## tetragonal InMnTi2 (space group P4/mmm, tetragonal), P = 8 GPa
MS-B86bl results
mean atomic volume: 15 Å^3/atom

## Cd3HgS2Se2 (space group R3m)
GW (G₀W₀@r2SCAN) results
calculated min. direct gap: 1.074 eV

## rhombohedral ordered Mg0.8Hg0.2Se (space group R-3m, rhombohedral)
DFT-PBEsol results
k at 193 nm: 2.180

## tetragonal Rb2SiH5F (space group I4mm, tetragonal)
BEEF-vdW results
calculated min. direct gap: 3.168 eV

## trigonal Cr4Mo2V3 (space group P-3m1, trigonal), shear strain of +3% between the [1-100] and [11-20] directions
DFT (LDA) results
calculated energy band gap: 0.0 eV

## B6P3AsSb2 (space group P3m1)
MACE-MPA-0 (machine-learned potential) results
C44: 56.54 GPa
VRH Poisson's ratio: 0.315
empirical Vickers hardness estimate: 9.331 GPa
longitudinal wave velocity of the polycrystalline aggregate: 7.045 km/s
v_t (polycrystal): 3.664 km/s
Debye temperature from elastic constants: 502.7 K

## triclinic C20H13Br2N (space group P-1, triclinic)
r2SCAN+D3(BJ) results
remark: doubtful: two programs disagree under rVV10
hole eff. mass (directional harmonic avg.): 8.956 m₀

## tetragonal FeCs2BrF6 (space group I4/mmm, tetragonal), -1.2% [110] uniaxial strain
LDA+U results
total magnetic moment per atom: 0.5 μB/atom

## cubic GaBa3O (space group Pm-3m, cubic)
hybrid DFT (HSE06) results
enthalpy of formation: -1.2 eV per atom

## cubic BiInRb2Br6 (space group Fm-3m, cubic)
PET-OMat-S (machine-learned potential) results
lowest optical-branch frequency at the BZ center (negative for an imaginary mode): -34.45 cm^-1

## triclinic C7H10N2O2 (space group P-1, triclinic), P = 6 GPa
rVV10 results
remark: doubtful: the cell isn't fully relaxed
mean atomic volume: 7 Å^3/atom
measured: C7H10N2O2 (P-1) at ambient pressure: volume 9.08 Å³/atom (diffraction)

## LaIrGa5 (space group P4/mmm)
DFT-PBEsol results
D(E) averaged from about 0.2 eV below to about 0.2 eV above E_F: 0.309 states/eV per atom

## hexagonal Ga2Ni4LuLa (space group P-6m2, hexagonal)
PET-OMat-S (machine-learned potential) results
C44: 25.72 GPa
VRH Poisson's ratio: 0.321
longitudinal wave velocity of the polycrystalline aggregate: 4.074 km/s
v_t (polycrystal): 2.094 km/s
Debye temperature from elastic constants: 271.6 K

## tetragonal AgCrZr2 (space group P4/mmm, tetragonal), using the Zr2MoAg cell parameters
DFT (r2SCAN) results
calculated energy band gap: 0.0 eV

## SbInO3 (space group Cm)
hybrid DFT (HSE06) results
enthalpy of formation: -1.4 eV per atom

## C10H8Br2Cl2As2Pt (space group P-1)
r2SCAN+D3(BJ) results
mean atomic volume: 14 Å^3/atom